fcc Cu, on the r2SCAN structure
functional: RPA
bulk modulus: 154 GPa
experimental value: bulk modulus = 140 GPa (fcc)

chromite (Cr$_{2}$FeO$_{4}$)
functional: revPBE
bulk modulus: 167 GPa
experimental value: bulk modulus = 203.7 GPa (298 K, adiabatic)

LiLuF$_{4}$ (lithium lutetium fluoride) (space group I4$_{1}$/a, no. 88)
functional: revPBE
bulk modulus: 73 GPa
experimental value: bulk modulus = 85 GPa (scheelite, 298 K, Birch-Murnaghan fit, synchrotron powder XRD)

scheelite-type BaMoO4 (space group I41/a)
functional: r2SCAN+rVV10
bulk modulus: 68 GPa
experimental value: bulk modulus = 56 GPa (scheelite, high-pressure synchrotron powder X-ray diffraction)

orthorhombic CaGeO$_{3}$ perovskite
functional: vdW-DF3-opt2
bulk modulus: 177 GPa
experimental value: bulk modulus = 198 GPa (perovskite, isotropic aggregate)

antifluorite PbMg$_{2}$
functional: r2SCAN meta-GGA
bulk modulus: 42 GPa
experimental value: bulk modulus = 38.6 GPa (Voigt average from measured stiffnesses)

chalcopyrite ZnGeP2 (space group I-42d)
functional: r2SCAN+D3, under hydrostatic pressure
bulk modulus: 88 GPa
experimental value: bulk modulus = 79 GPa (energy-dispersive x-ray diffraction in a diamond anvil cell)

chalcopyrite SnZnAs$_{2}$
functional: PBE0
bulk modulus: 62 GPa